At the MACE-MPA-0 (machine-learned potential) level, diplatinum silicide (I4/mmm, tetragonal) (remark: doubtful) shows an average volume per atom of 15.6 Å^3/atom. Experimentally, it has a volume of 15.49 Å³/atom (diffraction).
At the MACE-MPA-0 (machine-learned potential) level, YSc2InN4 (C2/m) shows an average volume per atom of 12.7 Å^3/atom.
According to GGA-PBEsol, NiCuZn2 (Pmmm) has an average volume per atom of 11.9 Å^3/atom.
According to GGA-PBEsol, lead metaantimonate (P-31m, trigonal) has an average volume per atom of 14.6 Å^3/atom. In experiments on it, the volume is 14.49 Å³/atom (diffraction).
According to r²SCAN+rVV10, WTe2 (Pmn21) has an average volume per atom of 26.3 Å^3/atom.
At the GGA-PBE level, Al4AsBiSb2 (I-42m, tetragonal) shows an average volume per atom of 29.1 Å^3/atom.
At the GGA-PBE level, matlockite ClFPb (P4/nmm, tetragonal) shows an average volume per atom of 21.4 Å^3/atom. Measurements on ClFPb (P4/nmm) find a volume of 20.32 Å³/atom (diffraction).
According to PET-MAD-S 1.6 (machine-learned potential), wurtzite CuCl (P63mc) has an average volume per atom of 19.1 Å^3/atom. When it is measured, the volume is 21.25 Å³/atom (diffraction).
According to SevenNet-l3i5+D3(BJ) (machine-learned potential), Hf2S6Ti (C2/m, monoclinic) has an average volume per atom of 20.5 Å^3/atom.
According to PET-MAD-S 1.6 (machine-learned potential), Zr2NbCN2 (Imm2) has an average volume per atom of 12.0 Å^3/atom.
According to r2SCAN meta-GGA, MgHgS2 (P4/mmm) has an average volume per atom of 19.6 Å^3/atom.
At the r2SCAN meta-GGA level, N6P2SnTi (Imm2, orthorhombic) shows an average volume per atom of 13.3 Å^3/atom.
At the GGA-PBEsol level, Cl6Cs2GaK (F-43m, cubic) shows an average volume per atom of 33.5 Å^3/atom.
At the rVV10 level, Mo2S8TiV (P-1, triclinic) shows an average volume per atom of 18.4 Å^3/atom.
According to EAM (force field), MoCo3 (Pm-3m) has an average volume per atom of 12.3 Å^3/atom. In experiments on MoCo3 (P63/mmc), the volume is 11.69 Å³/atom (diffraction).
At the SevenNet-l3i5 (machine-learned potential) level, ordered Hf0.5Ti0.5Si (Pmc21, orthorhombic) shows an average volume per atom of 16.2 Å^3/atom.
At the PET-OMAD-S (machine-learned potential) level, PdPtTe2 (C2/m, monoclinic) shows an average volume per atom of 22.2 Å^3/atom.
At the AM05 level, CaF8Mg3 (Pm-3m, cubic) shows an average volume per atom of 10.9 Å^3/atom.
According to PET-OMAD-S (machine-learned potential), AlAsBiIn (R3m, rhombohedral) has an average volume per atom of 30.0 Å^3/atom.
According to SevenNet-l3i5+D3(BJ) (machine-learned potential), Sn3SiO8 (C2/m) has an average volume per atom of 11.1 Å^3/atom.
According to PBE+U, NiPtSb2Y2 (P-4m2, tetragonal) has an average volume per atom of 22.6 Å^3/atom.
According to GGA-PBEsol, O12Pb2SnSr2Ti2Zr (I4mm, tetragonal) has an average volume per atom of 13.0 Å^3/atom.
At the PET-OMat-S (machine-learned potential) level, Al4CoRh (R-3m, rhombohedral) shows an average volume per atom of 16.0 Å^3/atom.
According to GGA-PBEsol, HgLi8Na4Pb3 (Pm-3m, cubic) has an average volume per atom of 20.9 Å^3/atom.